* zinc-blende BP (F-43m), +1.6% uniaxial strain along [001]: GW (G0W0@PBE) calculated band gap Eg 1.80 eV [expt.: unstrained BP (adamantine, F-43m): band gap 2.0 eV (300 K)]
* B2 ScAg, +2% [001] uniaxial strain: PBEsol calculated band gap Eg 0.00 eV
* tetragonal strontium carbide: PBE0@PBE calculated band gap Eg 3.66 eV
* CaCdC2O6 (R-3): PBEsol calculated band gap Eg 3.54 eV
* perovskite KZnF3 (Pm-3m): GW (G0W0@PBEsol) calculated band gap Eg 7.58 eV
* NaNSiO (R3m): vdW-DF2 (remark: doubtful: the gap is so narrow that the bands may be crossed or inverted) calculated band gap Eg 0.02 eV
* cubic cadmium telluride (F-43m): PBE+D4 calculated band gap Eg 0.72 eV [expt.: band gap 1.59 eV (single crystal, 0 K, band-edge photoluminescence)]
* wurtzite magnesium selenide (P63mc), at 4.5 GPa: GW (G0W0@PBE) calculated band gap Eg 4.44 eV [expt.: MgSe (zinc blende, F-43m) at ambient pressure: band gap 4.05 eV (300 K)]
* zinc blende beryllium telluride, biaxially strained by +1.5% in the (001) plane: HSE06@PBE calculated band gap Eg 2.39 eV [expt.: unstrained BeTe (zincblende, F-43m): band gap 2.7 eV]
* Li2CuSb (F-43m), +1% [111] uniaxial strain: PBE0 calculated band gap Eg 1.43 eV
* NaYS2 (R-3m): HSE06@PBE calculated band gap Eg 3.33 eV [expt.: NaYS2 (R-3m): band gap 4.01 eV (doped, band edge in photoluminescence excitation)]
* sinoite (disilicon dinitride oxide), +1% [010] uniaxial strain: PBE calculated band gap Eg 5.02 eV
* zinc blende ZnS: PBE+D2 calculated band gap Eg 2.22 eV [expt.: band gap 3.8 eV (cubic, single crystal)]
* Ca2ZnN2 (I4/mmm), -0.8% biaxial strain in the (001) plane: HSE06@PBE calculated band gap Eg 1.78 eV [expt.: unstrained Ca2ZnN2 (crystalline Ca2ZnN2, I4/mmm): band gap 1.6 eV (powder)]
* SrFBr (P4/nmm), lattice fixed to that of SrFCl: HSE06@PBE calculated band gap Eg 6.16 eV
* AlB2-type titanium diboride (P6/mmm), +1.2% [1-100] uniaxial strain: PBEsol calculated band gap Eg 0.00 eV [expt.: unstrained TiB2 (P6/mmm): band gap 0 eV (a metal, no gap)]